Calculated properties

[r2SCAN+rVV10] Ni2·H2O in No. 7: average volume per atom = 8.3 A^3/atom
[hybrid DFT (HSE06)] Cu2CrO5 in I41/a: average volume per atom = 11.7 A^3/atom
[r2SCAN+rVV10] CsRb3CaCr3Br6Cl6 in No. 99: average volume per atom = 28.1 A^3/atom
[DFT (r2SCAN)] Y6Co3Ni in No. 8: average volume per atom = 23.0 A^3/atom
[r2SCANh] NaLiS in No. 129: average volume per atom = 17.4 A^3/atom
[r2SCAN+U] BaTmCuFeO5 in No. 99: average volume per atom = 12.7 A^3/atom
[r2SCAN+rVV10] CrAs in No. 194: average volume per atom = 16.5 A^3/atom; vs measured: CrAs (Pnma): volume = 15.57 Å³/atom (diffraction)
[DFT (r2SCAN)] Ti3RuGa2Ge3 in No. 47: average volume per atom = 16.2 A^3/atom
[DFT (r2SCAN)] SnGeC in No. 12: average volume per atom = 22.5 A^3/atom
[r2SCAN+rVV10] BiSbF in C2/m: average volume per atom = 30.1 A^3/atom
[DFT (r2SCAN)] Ba2SiSb6 in No. 12: average volume per atom = 34.0 A^3/atom
[r2SCAN+rVV10] Tl4Ag2Hg5Te8 in No. 2: average volume per atom = 30.9 A^3/atom
[DFT (r2SCAN)] Lu2RuO5 in P63/mmc: average volume per atom = 12.8 A^3/atom
[DFT (r2SCAN)] La2ScNiPt2C4 in No. 25: average volume per atom = 16.0 A^3/atom
[r2SCAN+rVV10] BiGa3O6 in Pnma: average volume per atom = 11.0 A^3/atom
[DFT (r2SCAN)] Sc2NbO5 in C2/m: average volume per atom = 12.7 A^3/atom